First-principles data

Q: What does HSEsol give for MnGa<sub>2</sub>SbO<sub>8</sub> (Cmmm)?
A: The magnetization M is 0.2 Bohr magnetons per atom.

Q: What does PBEsol+SOC give for WRuCoAl (Pmmm)?
A: The magnetization M is 0.4 Bohr magnetons per atom.

Task: estimate the HSE06+D3(BJ) result for Ti<sub>3</sub>VS<sub>3</sub>Se<sub>5</sub> (P3m1).
Answer: magnetization M 0.1 Bohr magnetons per atom

Task: estimate the rVV10 result for Mn<sub>3</sub>FePt<sub>4</sub> (P4/mmm) (on the lattice of Mn3FeCo4).
Answer: magnetization M 1.4 Bohr magnetons per atom

Q: What does BLYP give for CrZrN<sub>2</sub> (C2/m) (spins up-up-down)?
A: The magnetization M is 0.2 Bohr magnetons per atom.

Q: What does r2SCAN give for PuRhIn (P-62m) (remark: not the ground state)?
A: The magnetization M is 1.8 Bohr magnetons per atom.

Task: estimate the PBEsol result for CrNb<sub>2</sub>CN<sub>2</sub> (I4/mmm).
Answer: magnetization M 0.3 Bohr magnetons per atom

Task: estimate the PBEsol result for Pd<sub>3</sub>CoPtNi<sub>5</sub> (Pm).
Answer: magnetization M 0.6 Bohr magnetons per atom

Task: estimate the r2SCAN result for Li<sub>5</sub>RuO<sub>4</sub> (C2/m).
Answer: magnetization M 0.3 Bohr magnetons per atom

Task: estimate the r2SCAN result for FeB2 (P6/mmm).
Answer: magnetization M 0.3 Bohr magnetons per atom

Task: estimate the PBEsol result for ZrVO<sub>4</sub> (P2/c) (spins ferromagnetic).
Answer: magnetization M 0.2 Bohr magnetons per atom

Task: estimate the PBEsol result for Rh4Ni3 (Cm) (at 2.5 GPa).
Answer: magnetization M 0.3 Bohr magnetons per atom

Q: What does r2SCAN give for MnPd3Ag4 (Immm) (spins alternating (001) planes)?
A: The magnetization M is 0.0 Bohr magnetons per atom.

Task: estimate the SCAN result for ZrMnGe (I4/mmm).
Answer: magnetization M 0.8 Bohr magnetons per atom

Task: estimate the PBEsol result for Sc<sub>2</sub>MnCo<sub>3</sub> (Cmmm).
Answer: magnetization M 0.8 Bohr magnetons per atom

Task: estimate the PBEsol result for Co<sub>3</sub>GaAl<sub>2</sub>In (C2/m) (-3% biaxial strain in the (001) plane).
Answer: magnetization M 0.1 Bohr magnetons per atom

Q: What does r2SCAN+D3(BJ) give for Hf<sub>2</sub>VS<sub>2</sub>Se<sub>4</sub> (Cm) (on the lattice of Hf2TaS2Se4)?
A: The magnetization M is 0.1 Bohr magnetons per atom.

Task: estimate the r2SCAN result for Au<sub>5</sub>Co (Cmmm) (on the lattice of Ir5Co).
Answer: magnetization M 0.3 Bohr magnetons per atom

Task: estimate the mBEEF result for Fe<sub>2</sub>YO (Imma) (remark: doubtful: the cells may be in different spin or electronic states, so their differences needn't come from the stated change).
Answer: magnetization M 0.1 Bohr magnetons per atom

When unstrained USSe (Pnma) is measured, the saturation moment per atom is 0.5 μB (magnetisation).
Task: estimate the r2SCAN result for USSe (Pnma) (+1.5% uniaxial strain along [100], other dimensions held).
Answer: magnetization M 0.7 Bohr magnetons per atom

Q: What does DD-RSH-CAM give for BaSrCrNbO<sub>6</sub> (F-43m) (spins alternating (001) planes)?
A: The magnetization M is 0.0 Bohr magnetons per atom.

Q: What does r2SCAN give for VMnPt4Al2 (P4mm) (shear strain of +0.75% between the [100] and [001] directions)?
A: The magnetization M is 0.0 Bohr magnetons per atom.

Task: estimate the PBEsol+SOC result for CrSnS<sub>2</sub> (R-3m) (spins parallel).
Answer: magnetization M 0.7 Bohr magnetons per atom

Q: What does BEEF-vdW give for KMnBiCl<sub>6</sub> (P312) (spins alternating (10-11) planes)?
A: The magnetization M is 0.0 Bohr magnetons per atom.

Task: estimate the HSE06 result for MoAgCl<sub>6</sub> (R-3) (+2% uniaxial strain along [1-100]).
Answer: magnetization M 0.1 Bohr magnetons per atom

Task: estimate the DD-r2SCANH result for Mn2SnSe4 (I-42m) (on the lattice of Mn2GeSe4).
Answer: magnetization M 0.0 Bohr magnetons per atom

Q: What does HSE06 give for Rh<sub>5</sub>Co (P-3m1)?
A: The magnetization M is 0.6 Bohr magnetons per atom.

Task: estimate the WC result for CoPt<sub>2</sub> (I4/mmm) (+2% biaxial strain in the (001) plane).
Answer: magnetization M 0.9 Bohr magnetons per atom

Experimentally, MnCo2Al (Fm-3m) has a saturation moment per atom of 1 μB.
Task: estimate the HSE06 result for L21 MnCo<sub>2</sub>Al.
Answer: magnetization M 1.8 Bohr magnetons per atom

Task: estimate the r2SCAN result for La<sub>2</sub>Mn<sub>2</sub>O<sub>5</sub> (Pbam).
Answer: magnetization M 0.9 Bohr magnetons per atom

Q: What does r2SCAN give for Nb<sub>2</sub>MnTe<sub>4</sub> (C2/m) (spins parallel)?
A: The magnetization M is 0.6 Bohr magnetons per atom.

Q: What does LDA give for Mn<sub>3</sub>Zn (R-3m)?
A: The magnetization M is 0.0 Bohr magnetons per atom.